First-principles data

monoclinic Cs4H4TeS3 [Cm, no. 8] | hybrid DFT (HSE06) | atomic volume 30.5 Å3/atom
monoclinic Zn4SSeTe2 [Cm, no. 8], uniaxially strained by +1.5% along [010] | hybrid DFT (HSE06) | atomic volume 25.3 Å3/atom
tetragonal WO3 [P4/nmm, no. 129] | r2SCAN+rVV10 | atomic volume 13.8 Å3/atom [lab value: volume = 13.83 Å³/atom (diffraction)]
8H-SiC [P63mc], +1% biaxial strain in the (0001) plane | PET-OMat-S (machine-learned potential) | atomic volume 10.7 Å3/atom [lab value: unstrained SiC (8-layer polytype, P63mc): volume = 10.34 Å³/atom (diffraction)]
hexagonal Ti3Rh3Ni2B [P-62m, no. 189] | MACE-MPA-0 (machine-learned potential) | atomic volume 12.9 Å3/atom
orthorhombic GaAl2BP4 [Pmm2, no. 25], 1.5 GPa | SevenNet-l3i5 (machine-learned potential) | atomic volume 17.4 Å3/atom
monoclinic MgCd3SeTe2S [Pm, no. 6] | DFT (PBEsol) | atomic volume 29.7 Å3/atom
monoclinic CdHg3O4 [Pm, no. 6], (010) plane strained biaxially by +1% | BEEF-vdW | atomic volume 17.1 Å3/atom
tetragonal Ta2RuAlN2 [P4/nmm, no. 129] | DFT (PBEsol) | atomic volume 12.4 Å3/atom
hexagonal ZrC2 [P6/mmm, no. 191] | DFT (r2SCAN) | atomic volume 9.8 Å3/atom
CdZn6S7 [R3m] | DFT (PBEsol) | atomic volume 19.9 Å3/atom
orthorhombic Nb5Cr [Cmmm, no. 65], 15 GPa | r2SCAN+rVV10 | atomic volume 15.7 Å3/atom
tetragonal BeZnS2 [P-4m2, no. 115], (001) plane strained biaxially by -3% | DFT (r2SCAN) | atomic volume 16.4 Å3/atom
tetragonal Ti2NbIn [P4/mmm, no. 123] | PET-OMat-S (machine-learned potential) | atomic volume 18.6 Å3/atom
orthorhombic SrPdAl3 [Fmm2, no. 42] | r2SCAN+SOC | atomic volume 20.9 Å3/atom
Cd2HgS2Te [Cm] | hybrid DFT (HSE06) | atomic volume 28.6 Å3/atom
gamma-TiAl [P4/mmm, no. 123], uniaxially strained by -2% along [001] | DFT (PBEsol) | atomic volume 15.7 Å3/atom
tetragonal Sc6CoRu3Ni2 [I4mm, no. 107] | DFT (PBEsol) | atomic volume 15.5 Å3/atom
CuAgS2C2O6F6 [R3] | rVV10 | atomic volume 13.6 Å3/atom
monoclinic Nb3VC2Si2 [Pm, no. 6] | hybrid DFT (HSE06) | atomic volume 13.2 Å3/atom
tetragonal MgAg2SiSe4 [I-4, no. 82] | HISS | atomic volume 25.1 Å3/atom
orthorhombic ZnCd3Te4 [Pmm2, no. 25] | PET-MAD-S 1.6 (machine-learned potential) | atomic volume 33.4 Å3/atom
tetragonal ZrNiCuSi2 [I-4m2, no. 119] | hybrid DFT (HSE06) | atomic volume 13.9 Å3/atom
Sr2Cd4AlInSi2 [C2], at 0.5 GPa | DFT (PBEsol) | atomic volume 22.9 Å3/atom